Simulation summary

Hg3SSe2 (P31m)
functional: HSE06
calculated E_gap: 0.00 eV

CaF6Ge (R-3)
functional: HSE06
calculated E_gap: 8.84 eV

GaRhSr (P4/nmm), +0.75% biaxial strain in the (001) plane
functional: LDA
calculated E_gap: 0.00 eV

M'-type O4TaY, -1.5% biaxial strain in the (010) plane, other dimensions held
functional: r2SCAN+SOC
calculated E_gap: 4.57 eV
measured: O4TaY (P2/c): optical gap 5.1 eV (at an unstated temperature, from absorption and luminescence, on a powder)

CdMgSSe (I4_1md)
functional: HSE06
calculated E_gap: 1.42 eV

AlAs5Ga3In (Imm2)
functional: HSE06
calculated E_gap: 1.24 eV

AgCNO (Cmcm)
functional: RS-DDH
calculated E_gap: 3.99 eV
measured: optical gap 4.0 eV (optical)

cinnabar-type CdTe, +1% uniaxial strain along [1-100]
functional: DD-RSH-CAM
calculated E_gap: 0.97 eV
measured: unstrained CdTe (F-43m): band gap 1.51 eV (single crystal, 300 K, optical absorption)

AgAu2BrSe3Te (Cm)
functional: vdW-DF-cx
calculated E_gap: 0.73 eV

chalcopyrite As2GeZn (I-42d)
functional: r2SCAN+D3(BJ)
calculated E_gap: 0.70 eV
measured: band gap 1.15 eV

AlRuTaTi (Pmmm)
functional: HSE06
calculated E_gap: 0.00 eV

GeS3Se7Zr4 (P3m1)
functional: HSE12s
calculated E_gap: 0.28 eV

SSc2 (P4/nmm), +1.5% biaxial strain in the (100) plane
functional: r2SCAN-L
calculated E_gap: 0.00 eV

Ba2F2OSe2V2 (I4/mmm), +1.5% uniaxial strain along [100]
functional: HSE06
remark: not the ground state
calculated E_gap: 1.71 eV

Ag2CsO8P2Sc (P-3m1)
functional: PBEsol
calculated E_gap: 2.28 eV

AcHgIO6 (P312)
functional: rVV10
calculated E_gap: 1.11 eV

AlBN2 (R3m), -1.5% uniaxial strain along [0001]
functional: LDA
calculated E_gap: 3.01 eV

InAlSb2 (R3m), +1.5% biaxial strain in the (0001) plane, other dimensions held
functional: HSE06
calculated E_gap: 0.89 eV

GaHfIr2 (I4/mmm)
functional: vdW-DF
calculated E_gap: 0.00 eV

Se2W (R-3m)
functional: r2SCAN+rVV10
calculated E_gap: 0.00 eV
measured: Se2W (phase not stated): band gap 1.2 eV (multilayer, approximate)

Mg2Pd3As (R-3m)
functional: HSE06
calculated E_gap: 0.00 eV

Ca2O8Sn3 (C2/m), -2% uniaxial strain along [010]
functional: DD-r2SCANH
calculated E_gap: 5.87 eV

CdCu (P-6m2), on the lattice of AuCu
functional: sX-LDA
calculated E_gap: 0.00 eV

BaF6Si (Fm-3m), +3% biaxial strain in the (001) plane
functional: HSE06
calculated E_gap: 8.75 eV